{"compound": "Zr2InN", "space_group": "P63/mmc", "system": "(10-10) surface", "method": "r2SCAN", "remark": "on (10−10), next to Zr", "adsorption energy ΔE_ads of H2O dissociated into neighboring fragments, calculated with r2SCAN [eV]": -2.05}
{"compound": "Y2S3", "space_group": "Fddd", "method": "r2SCAN", "elongation of the equilibrium morphology": 1.04, "equilibrium crystal shape (ECS) flatness": 1.05, "dominant facet family's share of the equilibrium crystal shape (ECS) area [%]": 48, "Wulff-averaged surface energy [J m⁻²]": 0.581, "energy of formation of a 5 nm nanocrystal [eV atom⁻¹]": -2.262, "sphericity of the equilibrium crystal shape": 0.86}
{"compound": "Hf6Fe5Ir", "space_group": "Cmmm", "method": "r2SCAN", "average volume per atom [Å³ per atom]": 15.9}
{"compound": "WCo3", "space_group": "P-6m2", "method": "r2SCAN", "average volume per atom [Å³ per atom]": 12.3, "measured": "WCo3 (P63/mmc): volume = 11.69 Å³/atom (diffraction)"}
{"compound": "Fe5CoGa2 (041) surface", "space_group": "Pbam", "method": "r2SCAN", "electron work function [eV]": 4.75}
{"compound": "Sc5SiS4", "space_group": "I4/m", "method": "r2SCAN+rVV10", "shear modulus G [GPa]": 65, "elastic modulus (E) [GPa]": 161}
{"compound": "LaNiBiO", "space_group": "P4/nmm", "system": "(102) surface", "method": "RPBE", "DFT-RPBE adsorption energy E_ads of H [eV]": 0.16, "DFT-RPBE adsorption energy E_ads of S [eV]": -1.007, "ΔE_H* − ΔE_S* (RPBE) [eV]": 1.17}
{"compound": "Ni7Pd5", "space_group": "C2/m", "method": "r2SCAN", "highest magnetic moment on any atom [μ_B]": 1.03, "magnetic polarization J [T]": 0.57, "magnitude of the spin polarisation of the Fermi-level density of states [%]": 72, "min(E_non-FM) − EFM [meV per magnetic atom]": 22}
{"compound": "ilmenite-type CuVO3", "space_group": "R-3", "method": "r2SCAN", "crystal density [g/cm^3]": 5.47, "energy above the convex hull of competing phases [meV per atom]": -4, "cohesive energy Ec [eV atom⁻¹]": 5.33}
{"compound": "Mn16Rh15HgSi16", "space_group": "Cm", "method": "r2SCAN", "highest magnetic moment on any atom [μ_B]": 3.82, "magnetic polarization J [T]": 1.05, "magnitude of the spin polarisation of the Fermi-level density of states [%]": 32, "min(E_non-FM) − EFM [meV per magnetic atom]": 15}
{"compound": "ZrAg2", "space_group": "I4/mmm", "method": "r2SCAN", "average volume per atom [Å³ per atom]": 18.9}
{"compound": "Cu2CdSiSe3S", "space_group": "Cm", "method": "r2SCAN", "average volume per atom [Å³ per atom]": 21.5}